First-principles data

crystal	space group	system	theory	remark	computed band gap [eV]	observed
RbYS2	R-3m	at 2 GPa	DFT-PBEsol	-	2.06	RbYS2 (R-3m): optical gap = 4.04 eV (at room temperature, from photoluminescence excitation spectra, on an Eu-doped single crystal)
monoclinic CoNi3Al2	P2/m	-	optB88-vdW	-	0.00	-
rhombohedral BeZnTe2	R3m	+4.5% equibiaxial strain in (0001), other strain components zero	TASK	-	2.80	-
hexagonal TiSTe	P-6m2	at 1.5 GPa	HSE06+D3(BJ)	-	0.00	-
orthorhombic MgZn2S3	Cmc2_1	-	DSH	-	4.58	-
CoGe2	Pnnm	-	DFT-HSE06	-	0.00	CoGe2 (phase not stated): band gap = 0 eV (metallic, no gap)
trigonal Ga2BP3	P3m1	-	DFT-PBEsol	-	0.73	-
rhombohedral GeC	R-3m	-	HSE12s	-	1.11	-
tetragonal WGaAl2	I4/mmm	-	DFT-HSE06	-	0.00	-
monoclinic Cu2HgSiS4	Pc	shear strain of +1.5% between the [001] and [010] directions	CAM-B3LYP	-	4.77	-
tetragonal NaLiAg2HfS4	P-42m	-	vdW-DF3-opt1	-	1.70	-
monoclinic Zn2ScPd2	C2/m	-	DFT-r2SCAN	-	0.00	-
trigonal Sb4Se4BrCl3	P3m1	-	GW (G0W0@r2SCAN)	-	1.59	-
rhombohedral ScGaZnO4	R3m	biaxial ε∥ = -0.75%, (0001) plane	MS-PBEl	-	2.52	-
SiGe	R-3m	-	mTASK	-	1.06	Si0.5Ge0.5 (alloy, amorphous): optical gap = 1.43 eV (film, hydrogenated a-Si,Ge:H, about 50 at.% Ge, magnetron sputtered, Tauc plot)
CaZnAsH	R-3m	on the lattice of CaZnPH	DFT-HSE06	-	1.20	-
C4O6	P21/c	-	r2SCAN+D3(BJ)	-	4.03	-
rhombohedral ZnIn2GeO6	R-3	-	DFT-HSE06	-	3.10	-
rhombohedral BeZn3Se3Te	R3m	-	DFT-HSE06	-	1.74	-
cubic Ti3TaC	Pm-3m	-	vdW-DF-cx	-	0.00	-
orthorhombic SiO2	C222_1	at 6 GPa	DFT-HSE06	-	7.83	SiO2 (phase not stated) at ambient pressure: band gap = 9.0 eV (indirect)
tetragonal Cu6TaVSe8	P-4m2	-	DD-r2SCANH	-	1.99	-
rhombohedral Na3HgF6	R3	at 4 GPa	BLYP	doubtful: a missing or small moment may come from starting with too little spin, or none	0.00	-
orthorhombic BeZnSeTe	Pmm2	+3.6% strain along the [001] axis, no transverse cell relaxation	WC	-	1.27	-
trigonal Cd3Ga3Te2SeI3	P31m	-	MS-PBEl	-	1.20	-
cubic GeAs2	Pa-3	-	SCAN	-	0.00	GeAs2 (Pbam): band gap = 1.06 eV
Ti8Fe2ZnCd	I4/mmm	-	HISS	-	0.00	-
trigonal LiTlZrF6	P312	biaxial ε∥ = +3%, (0001) plane	PBEsol0	-	7.66	-
GaB3N3As	R3m	on the lattice of AlB3N3As	DFT-HSE06	-	0.00	-
rhombohedral Pb2STe	R-3m	-	evGW@r2SCAN	-	0.94	-
rhombohedral In2GaAlAs4	R3m	-	DFT-HSE06	-	0.75	-
BaMg2As2	Fddd	-	DFT-r2SCAN	-	1.20	-